Task: estimate the GLLB-SC result for ordered Sn0.5Si0.5C (No. 160).
Answer: computed minimum direct band gap 2.804 eV

Q: What does HSE06@PBE give for 6H-ZnS(10-10) surface (10.9 Å thin film)?
A: The computed minimum direct band gap is 2.098 eV.
Measurements on bulk ZnS (6H, P63mc) find a band gap of 3.84 eV.

Q: What does DFT-PBE give for ordered Sn0.5Ge0.5O2(100) surface (No. 65) (12.9 Å thin film)?
A: The computed minimum direct band gap is 0.864 eV.

Task: estimate the DFT-PBEsol result for a thin film exposing the (100) face of Al3P2As (parent-cubic {110} orientation, with a thickness of about 8 Å).
Answer: computed minimum direct band gap 1.487 eV

Q: What does HSE06@PBE give for ordered Ga0.5Al0.5As0.5Sb0.5(11-20) surface (No. 156) (4.2 Å thin film)?
A: The computed minimum direct band gap is 2.233 eV.

Q: What does HSE06@PBE give for ordered CdS0.5Se0.5(11-20) surface (No. 156) (8.6 Å thin film)?
A: The computed minimum direct band gap is 2.455 eV.

Q: What does DFT-r2SCAN give for Sc5AlN6(100) surface (No. 12) (6.6 Å thin film)?
A: The computed minimum direct band gap is 0.860 eV.

Task: estimate the DFT (LDA) result for 1T-SnSSe.
Answer: computed minimum direct band gap 1.102 eV

Task: estimate the DFT-PBEsol result for K2MgCl4(100) surface (No. 139) (4.9 Å thin film).
Answer: computed minimum direct band gap 5.067 eV

Task: estimate the rVV10 result for Sn2AsPCl2 (No. 6).
Answer: computed minimum direct band gap 1.242 eV

Task: estimate the DFT-PBE result for Ga3PAs2(11-20) surface (No. 156) (3.9 Å thin film).
Answer: computed minimum direct band gap 1.989 eV

Task: estimate the revTPSS result for ordered ZnS0.5Se0.5(11-20) surface (No. 156) (7.8 Å thin film).
Answer: computed minimum direct band gap 2.687 eV

Task: estimate the DFT-r2SCAN result for Pb3CdTe4(100) surface (No. 12) (14.6 Å thin film).
Answer: computed minimum direct band gap 1.060 eV

Task: estimate the PBE+D3 result for Zn3S2Se(010) surface (No. 9) (5.7 Å thin film).
Answer: computed minimum direct band gap 2.543 eV

Q: What does PBE0@PBE give for ordered Cd0.5Zn0.5S0.5Se0.5(11-20) surface (No. 156) (8.1 Å thin film)?
A: The computed minimum direct band gap is 3.668 eV.
Experiment gives Cd0.5Zn0.5S0.5Se0.5 (wurtzite, P63mc) a band gap of 2.45 eV (film, 300 K, optical transmission).

Task: estimate the DFT-PBEsol result for PbGe(110) surface (No. 216) (4.6 Å thin film).
Answer: computed minimum direct band gap 0.880 eV

Task: estimate the HSE06@PBE result for the (11-20) surface of GaInO3 (R3c) (7.9 Å film).
Answer: computed minimum direct band gap 2.884 eV
Experiment gives bulk GaInO3 (β-Ga2O3 type, C2/m) a band gap of 3.3 eV (approximate).

Task: estimate the SCAN result for the (11-20) surface of LiInAsCl (R3m) (6.3 Å film).
Answer: computed minimum direct band gap 1.326 eV

Q: What does DFT-PBEsol give for ordered Cd0.2Zn0.8Te (No. 160)?
A: The computed minimum direct band gap is 0.897 eV.

Q: What does HSE06@PBE give for ordered SrSe0.5S0.5(110) surface (No. 123) (15.5 Å thin film)?
A: The computed minimum direct band gap is 3.390 eV.

Task: estimate the rSCAN result for an ultrathin sheet of Ge4H.
Answer: computed minimum direct band gap 0.648 eV

Task: estimate the DFT-PBEsol result for ordered Sn0.5Ge0.5N(010) surface (No. 46) (7.7 Å thin film).
Answer: computed minimum direct band gap 1.874 eV

Task: estimate the DFT-r2SCAN result for the (100) surface of Ga2AlAs3 (Imm2) (8.0 Å film).
Answer: computed minimum direct band gap 1.587 eV

Q: What does optB86b-vdW give for an ultrathin sheet of beta-GaSe (1 ML)?
A: The computed minimum direct band gap is 2.136 eV.
Measurements on bulk GaSe (P63/mmc) find a smallest direct gap of 1.97 eV (powder, diffuse reflectance).

Task: estimate the HSE06@PBE result for MoSeTe (P63mc).
Answer: computed minimum direct band gap 1.832 eV

Q: What does DFT-HSE06 give for a thin film exposing the (001) face of Al2Si2O7 (slab thickness of about 9 Å, surface indexed in the ordered cell)?
A: The computed minimum direct band gap is 6.593 eV.

Q: What does r2SCAN+rVV10 give for an ultrathin sheet of GeBiSbTe4 (No. 160) (1 ML)?
A: The computed minimum direct band gap is 1.082 eV.
When bulk GeBiSbTe4 (trigonal, R-3m) is measured, the band gap is 0.2 eV.

Task: estimate the HSE06@PBE result for ordered Ge0.5Si0.5O2 (No. 5).
Answer: computed minimum direct band gap 6.329 eV

Q: What does r2SCAN+rVV10 give for a sheet of MoSTe (P3m1) (2 layers) (remark: doubtful: the gap is so narrow that the bands may be crossed or inverted)?
A: The computed minimum direct band gap is 0.514 eV.

Task: estimate the HSE06@PBE result for ordered Al0.5Ga0.5P0.5As0.5(010) surface (No. 26) (20.4 Å thin film).
Answer: computed minimum direct band gap 1.949 eV

Task: estimate the DFT-r2SCAN result for rhombohedral perovskite BiAlO3(11-20) surface (10.7 Å thin film).
Answer: computed minimum direct band gap 2.661 eV

Task: estimate the PBE0@PBE result for ZnO (F-43m).
Answer: computed minimum direct band gap 3.161 eV
When it is measured, the band gap is 3.27 eV (zinc blende).